Computed values

DFT (LDA) run on FeV3Nb2 (R-3m), under biaxial strain of +3% in the (0001) plane finished: computed VBM–CBM gap = 0.00 eV
r2SCAN+D3(BJ) run on AuScTe3 (Cmc21) (remark: without LO-TO splitting) finished: ω_max(Γ) = 234 cm^-1
DFT (r2SCAN) run on AlAgSe2 (P3m1), +1.5% axial strain in the [1-100] direction finished: energy difference ΔE with respect to the unstrained lattice = 1.113 meV atom⁻¹, applied uniaxial stress (σ > 0 for tension) = 1.137 GPa
MS-PBEl run on Mg4Sb2O (I4/mmm) finished: computed VBM–CBM gap = 0.33 eV
optB86b-vdW run on CdNi (R-3m) finished: density of electronic states g(E) within roughly 0.2 eV on either side of the Fermi level = 0.894 states/eV per atom
DFT (PBEsol) run on VMo4ZrN6 (R3) (remark: without LO-TO splitting) finished: ω_max(Γ) = 671 cm^-1
DFT (r2SCAN) run on Tl2MgGeS4 (I-42m) (remark: doubtful) finished: mean clamped-ion dielectric constant = 6.540, zero-frequency electronic refractive index (directional average) = 2.557
LDA+SOC run on PtAu7 (Fm-3m) (remark: doubtful: it includes the strain energy of another functional's geometry) finished: ΔH_f = 0.03 eV per atom
DFT (r2SCAN) run on In4GeSb2Te (I-42m) (remark: without LO-TO splitting) finished: ω_max(Γ) = 228 cm^-1
DFT (PBEsol) run on CsCl-type CsI (remark: without LO-TO splitting) finished: ω_max(Γ) = 59 cm^-1 [measured: highest zone-centre phonon = 63.71 cm⁻¹ (measured phonon dispersion)]
DFT (PBEsol) run on Au2GeSSe2 (Imm2) finished: computed VBM–CBM gap = 0.00 eV
HISS run on AlAg2Ca2 (Immm) finished: density of electronic states g(E) within roughly 0.2 eV on either side of the Fermi level = 0.363 states/eV per atom